Simulation summary

Crystal, Symmetry, Case, Theory, Remark, Result, observed
SnGeHf2O8, Cmm2, P = 8 GPa, optB88-vdW, -, mh* (harmonic average over directions) 1.899 m₀, -
Ga6N5P, P-6m2, -, PBE+D3(BJ), -, "density ρ 4.276 g/cm^3; mean nearest-neighbor separation 1.937 angstrom; lattice parameter a 3.355 angstrom; ⟨dNN⟩ (Ga site, 3-fold coordination) 1.937 angstrom", -
CeHgSn, P63mc, -, SevenNet-l3i5 (machine-learned potential), -, VRH shear modulus G 14.70 GPa; E_Hill 40.30 GPa; single-crystal elastic constant C11 83.05 GPa; single-crystal elastic constant C12 60.21 GPa; single-crystal elastic constant C13 42.53 GPa; single-crystal elastic constant C33 48.53 GPa, -
dicalcium nitride hydride, P-3m1, -, DFT-PBE, -, "density ρ 2.399 g/cm^3; mean nearest-neighbor separation 2.477 angstrom; lattice parameter a 3.511 angstrom; c 6.171 angstrom; ⟨dNN⟩ (H site, 6-fold coordination) 2.713 angstrom", -
AgZnN, P6_3/mmc, -, PET-OMat-S (machine-learned potential), -, V/N 14.0 Å3/atom, -
TiTaC2, P2/m, -0.75% uniaxial strain along [001], DFT (r2SCAN), -, longest Ti–neighbour distance in the first coordination sphere 2.222 angstrom; mean transverse normal strain 0.171 %, -
Nb3Sb, Pm-3n, "+2% biaxial strain in the (111) plane, other dimensions held", optB88-vdW, -, D(E) averaged from about 0.2 eV below to about 0.2 eV above EF 0.659 states/eV per atom, -
Zn5Se2Te3, Cm, -, GLLB-SC, -, electron band mass 0.10 m₀, -
zinc-blende CdS, F-43m, +0.75% uniaxial strain along [111], RPBE, -, V/N 27.2 Å3/atom, unstrained CdS (F-43m): volume 24.81 Å³/atom (diffraction)
CdSn2CuO4, Imm2, -, DFT-PBE, -, enthalpy of formation -0.91 eV atom⁻¹, -
pyrite-type palladium diarsenide, -, -, SevenNet-0 (machine-learned potential), -, V/N 18.9 Å3/atom, volume 17.87 Å³/atom (diffraction)
NaNbO2S, P4/mmm, at 5 GPa, optB88-vdW, doubtful, electron band mass 0.25 m₀, -
GeSSe, -, "isolated sheet, in-plane uniaxial ε = +2.4%, ⊥ shortest lattice translation", CHGNet 0.3.0 (machine-learned potential), -, frequency of the lowest Γ-point optical mode (negative values denote imaginary frequencies) -37.96 cm⁻¹, -
Mg3ZnO4, Cmmm, -, PW91, -, calculated lowest direct bandgap 3.482 eV, -
Cd3ZnO4, Pm-3m, -, DFT-PBE, -, enthalpy of formation -1.02 eV atom⁻¹, -
Hf2Ti3N5, I4/mmm, -, DFT (LDA), -, V/N 10.1 Å3/atom, -
Sc3Ga2N5, I4/mmm, -, DFT-PBE, -, bulk modulus K 196 GPa, -
CaF2-type cobalt disilicide, -, +1.5% [001]/[110] shear strain, PET-MAD-S 1.6 (machine-learned potential), -, strain energy 0.756 meV per atom; stress in shear 1.275 GPa, -
CdHgSe2, R3m, -1% equibiaxial strain in (0001), PET-OMAD-S (machine-learned potential), -, V/N 28.2 Å3/atom, -
Bi2Sb2SeTe5, Pm, -, TPSS, -, enthalpy of formation -0.21 eV atom⁻¹, -
InAl3P4, Pm, P = 0.5 GPa, DFT-PBEsol, -, calculated lowest direct bandgap 1.651 eV, -
YSi2NbO8, I-4, -2.4% equibiaxial strain in (001), DFT-PBE, -, lattice parameter a 4.656 angstrom; c 11.05 angstrom; density ρ 5.076 g/cm^3; mean nearest-neighbor separation 1.735 angstrom; shortest center-to-vertex distance in the O coordination polyhedron 1.657 angstrom; longest O–neighbour distance in the first coordination sphere 1.667 angstrom, -
WSSe, -, sheet, HSE03, doubtful, ionization potential (IP) 6.08 eV, -
PdAl2, Fm-3m, -, TPSS, -, V/N 17.2 Å3/atom, -
TaNbO4, Cmmm, P = 5 GPa, DFT (r2SCAN), -, D(E) averaged from about 0.2 eV below to about 0.2 eV above EF 0.447 states/eV per atom, -
PbCdSSe, P3m1, [11-20] axis strained uniaxially by +0.5%, DFT-PBEsol, -, mh* (harmonic average over directions) 0.475 m₀; strain energy 0.112 meV per atom; uniaxial stress (tension positive) 0.281 GPa, -
AgGaTe2, I-42d, -, DFT-PBEsol, -, V/N 29.8 Å3/atom, volume 29.51 Å³/atom (diffraction)
GaBAs2, P3m1, -, LDA+SOC, -, D(E) averaged from about 0.2 eV below to about 0.2 eV above EF 0.055 states/eV per atom, -
Pb2HgSe3, P-3m1, -, PET-OMat-S (machine-learned potential), -, V/N 28.1 Å3/atom, -
cerium(III) vanadate, I4_1/amd, +0.8% equibiaxial strain in (100), SevenNet-l3i5 (machine-learned potential), -, strain energy 1.375 meV per atom; mean in-plane normal stress in the tension-positive convention 1.865 GPa, -
Fe2Co2PtNi7, Pmm2, -, DFT-PBE, -, V/N 11.5 Å3/atom, -
La2CF, R-3m, -, DFT-PBEsol, -, V/N 18.9 Å3/atom, -